DFT results

PBEsol predicts that a bismuth oxyselenide(101) slab in I4/mmm (3.7 Å film) has a calculated smallest direct gap of 1.970 eV.
Experimentally, bulk ZnO (wurtzite, P63mc) has a band gap of 3.2 eV. r²SCANh+D4 predicts that a wurtzite zinc(II) oxide(10-10) slab (14.2 Å film) has a calculated smallest direct gap of 2.044 eV.
Experimentally, bulk HfO2 (phase not stated) has a smallest direct gap of 5.9 eV. PBEsol predicts that a hafnium dioxide(100) slab in P42/nmc (5.3 Å film) has a calculated smallest direct gap of 2.474 eV.
As measured, AlN (F-43m) has a smallest direct gap of 5.93 eV (film, spectroscopic ellipsometry). r²SCAN+D3(BJ) predicts that a zincblende aluminum nitride(110) slab (10.9 Å film) has a calculated smallest direct gap of 3.343 eV.
r²SCAN+D3(BJ) predicts that a 2H-copper indium oxide(11-20) slab (8.3 Å film) has a calculated smallest direct gap of 0.496 eV.
r²SCAN predicts that the (100) surface of CdZnTe2 in Pmn21 (9.0 Å film) has a calculated smallest direct gap of 2.270 eV.
PBE+D4 gives the (11-20) surface of GaAlAs2 in P3m1 (4.0 Å film) a calculated smallest direct gap of 1.906 eV.
PBE gives an AgIO4(110) slab in I-42m (7.4 Å film) (remark: doubtful) a calculated smallest direct gap of 0.739 eV.
In the lab, bulk YN (Fm-3m) shows a smallest direct gap of 1.45 eV (powder, optical absorption edge). HSE06@PBE gives the (001) surface of rock-salt YN in Fm-3m (14.7 Å film) a calculated smallest direct gap of 1.320 eV.
LDA gives an isolated sheet of aluminum oxide chloride in Pmmn (2 layers) a calculated smallest direct gap of 6.152 eV.
When bulk MoSe2 (2H, P63/mmc) is measured, the smallest direct gap is 1.6 eV. PBE+D3(BJ) predicts that a sheet of 3R-MoSe2 in R3m (4 layers) has a calculated smallest direct gap of 1.326 eV.
HSE06@PBE gives a (11-20)-oriented film of CdHgTe2 (about 7 Å thick ({110} on the underlying cubic axes), with Se for the outermost Te) a calculated smallest direct gap of 1.317 eV.
PBE0@PBE gives a sheet of MoSTe in Cm (2 layers) a calculated smallest direct gap of 2.279 eV.
B3LYP predicts that InLa2O6Sc in P21/c has a calculated smallest direct gap of 6.458 eV.
PBE0@PBE gives a GeSi5(100) slab in Imm2 (5.8 Å film, hydrogen-capped) a calculated smallest direct gap of 2.860 eV.
Measurements on Bi2Se3 (tetradymite-type, 6 quintuple layers, R-3m) find an optical gap of 0.5 eV (few layers, film, 6 layers, optical absorption). r²SCAN+rVV10 predicts that an isolated sheet of rhombohedral bismuth triselenide in R-3m (2 layers) has a calculated smallest direct gap of 0.716 eV.
HSE06@PBE predicts that SnMgO2 in P21/m has a calculated smallest direct gap of 3.204 eV.
HSE06+D4 gives a CIn2S(11-20) slab in P3m1 (7.6 Å film) a calculated smallest direct gap of 1.212 eV.
Experiment gives bulk InN (P63mc) a band gap of 0.7 eV (approximate). HSE06 gives a w-indium(III) nitride(10-10) slab (9.2 Å film) a calculated smallest direct gap of 0.996 eV.
HSE06@PBE gives a BaClP(010) slab in Cc (4.7 Å film) a calculated smallest direct gap of 2.030 eV.
In the lab, BP (F-43m) shows a smallest direct gap of 4.25 eV (film, photo- and electroreflectance). HSE06 predicts that an isolated sheet of boron phosphide in P63/mmc (3 layers) has a calculated smallest direct gap of 0.562 eV.
In experiments on bulk Ge2SSe (alloy, Pnma), the smallest direct gap is 1.38 eV (polarised absorption and photoreflectance). rev-vdW-DF2 predicts that an isolated sheet of Ge2SSe in Pmc21 (1 layer) has a calculated smallest direct gap of 1.380 eV.
r²SCAN gives SSeSn in Imma a calculated smallest direct gap of 0.742 eV.
PBE+D3 gives a Ge2N2O(010) slab in Cmc21 (8.7 Å film) a calculated smallest direct gap of 1.697 eV.